Computed values

Within r2SCAN+rVV10, tetragonal Sr₃N₈ (P4/mmm) is found to have a formation energy per atom of -0.5 eV per atom.
Within r2SCAN meta-GGA, Hf2TaO2N (Amm2) is found to have a volume of 12 A^3/atom.
TiTa2B6 (R-3m) was studied in r2SCAN meta-GGA, where its volume equals 9 A^3/atom.
Within r2SCAN+rVV10, monoclinic ZrPbTl₂S₄ (C2/c) is found to have a magnetization M of 0.0 μB per atom.
cubic PtTiSi (F4̄3m) was studied in r2SCAN+rVV10, where its magnetization M equals 0.0 μB per atom.
A neutral Ba vacancy in BaPtSb (P-6m2) (Ba-rich) was studied in r2SCAN meta-GGA, where its formation energy E_f equals 4.5 eV.
cubic ordered LiBr₀.₂₅Cl₀.₇₅ (Pm3̄m) was studied in r2SCAN meta-GGA, where its ρ equals 2.51 g/cm³, its energy above the convex hull of competing phases equals 14 meV per atom and its cohesive energy (E_coh) equals 3.42 eV per atom.
trigonal AgNaGeF₆ (P321) was studied in HSE06 hybrid DFT, where its formation energy per atom equals -2.4 eV per atom.
Within r2SCAN meta-GGA, the (101̄7) rhombohedral Fe₃Zr surface (R3̄m) is found to have an E_surf of 2.4 J m-2.
the (100) monoclinic Li₂Ca₅(CO₃)₆·2H₂O surface (Pc) was studied in HSE06, as a correction to r2SCAN+rVV10 (remark: from the mean of two unlike faces), where its HSE06 ionization potential equals 6.85 eV and its depth of the HSE06 conduction band edge below the vacuum level at the most stable surface equals -0.17 eV.
tetragonal TaFeO₄ (I4₁md) (elements: metals) was studied in r2SCAN+U, where its E_form of the lowest-energy stoichiometric antisite pair equals 0.11 eV.
the (101) orthorhombic MoO₂ surface (Pnma) was studied in r2SCAN meta-GGA, where its r2SCAN energy change on adsorption of H₂ without dissociation equals -0.38 eV.
L21 TiFe₂Si (gap: G0W0, wavelength: 589, thickness: 500) was studied in r2SCAN with independent particles and G0W0's gap, where its spread in the absorption edge across light polarizations equals 0.00 eV, its abs. coeff. (589 nm) equals 33.20 per μm, its theoretical maximum solar cell efficiency for a film 500 nm thick equals 27.7 % and its ion-clamped dielectric constant within the independent-particle approximation (IPA) equals 24.65.
the (331) half-Heusler PtHfGe surface was studied in r2SCAN meta-GGA (remark: may be polar), where its E_surf equals 2.1 J m-2.
The (10-1) surface of CaY3Sb4S12 (Pm) was studied in PET-MAD, on structures that it relaxed and DFT didn't (remark: on the first side of (10−1), with the saddle 0.61 eV below the gas), where its MLIP activation barrier E_a for H₂O dissociation from the gas phase at MLIP-optimized geometries equals 0.00 eV.
Within r2SCAN meta-GGA, a neutral O vacancy in Gd2Ge2O7 (Fd-3m) (O-rich) is found to have a formation energy E_f of 5.4 eV.
Within r2SCAN+rVV10, tetragonal AlKTe₂ (I4/mcm) is found to have a ρ of 4.21 g/cm³ and a cohesive energy (E_coh) of 3.37 eV per atom.
Within r2SCAN meta-GGA, hexagonal Ni₂La (P6₃/mmc) is found to have a volume of 16 A^3/atom. Measurements on Ni2La (Fd-3m) find a volume of 15.86 Å³/atom (diffraction).
Within r2SCAN meta-GGA, the (0001) trigonal Pa₂PbO₆ surface (P3̄1m) is found to have an E_surf of 0.2 J m-2.
Within r2SCAN (on a learned potential's structures, which DFT didn't relax again where its forces were small, with any size correction from that potential's own relaxations), BaTi5O11 (P21/c) is found to have a migration energy E_m of Cu_i along the easiest route of 1.07 eV.
Within the study of a defect (r2SCAN+rVV10, against HSE06's band edges), a Hᵢ center in rhombohedral AlCuP₂Se₆ (R3) is found to have a formation energy of the defect with the Fermi level at mid-gap, under growth conditions that favour it of 1.47 eV.
orthorhombic ZnCuLa (Pnma) was studied in r2SCAN meta-GGA, where its ρ equals 7.12 g/cm³, its energy above the convex hull of competing phases equals 7 meV per atom, its cohesive energy (E_coh) equals 3.39 eV per atom and its Fermi-level density of states equals 0.57 per eV per atom.
Within HSE06 hybrid DFT, Be2Ge2AsP3 (C2) is found to have a volume of 18 A^3/atom.
Within r2SCAN+rVV10, the (001) tetragonal Al₂CsSbTe₂ surface (P4̄m2) is found to have an IE (semilocal DFT) of 1.80 eV and a CBM depth below vacuum (semi-local functional) of 0.39 eV.
monoclinic BiPbTi₂ (C2) was studied in r2SCAN meta-GGA, where its formation energy per atom equals -0.1 eV per atom.
the (101) tetragonal Sc₂Ge₂O₇ surface (P4₁2₁2) was studied in r2SCAN meta-GGA, where its ionization potential (IP) equals 7.1 eV.
Within r2SCAN meta-GGA, the (101̄1) trigonal TiCaTeO₆ surface (P312) (remark: may be polar) is found to have an E_surf of 1.0 J m-2.
the (101̄10) rhombohedral Zr₄LaC₂N₃ surface (R3̄m) was studied in r2SCAN meta-GGA (remark: on (1 0 −1 10), N next to La, H to La and N), where its DFT-r2SCAN reaction barrier for NH₃ dissociation from the adsorbed molecular precursor equals 0.41 eV and its TS energy for NH₃ bond scission calculated with the r2SCAN meta-GGA equals -0.39 eV.
triclinic N₃H₁₂NaSn₄F₁₂ (P1) was studied in r2SCAN meta-GGA, where its calculated energy gap equals 4.2 eV.
A Si_P center in α′-P₄Se₃ was studied in r2SCAN+rVV10, against HSE06's band edges, where its energy separation between the deepest defect level and the nearest band edge equals 0.88 eV, its donor transition level below the conduction band minimum equals 1.90 eV and its dopant acceptor ionization energy E_A − E_V equals 1.76 eV.
Within the study of doping limits (r2SCAN+rVV10, against HSE06's band edges), orthorhombic ordered W₀.₅Mo₀.₅Se₂ (Cmc2₁) is found to have an E_F − E_V at the p-type doping limit of -1.38 eV and an n-type doping limit (E_CBM − E_F) of -0.80 eV.
monoclinic Mn₃Mg₁₀O₁₆ (C2/m) was studied in r2SCAN+U, where its modulus of rigidity (G) equals 94 GPa and its elastic modulus equals 235 GPa.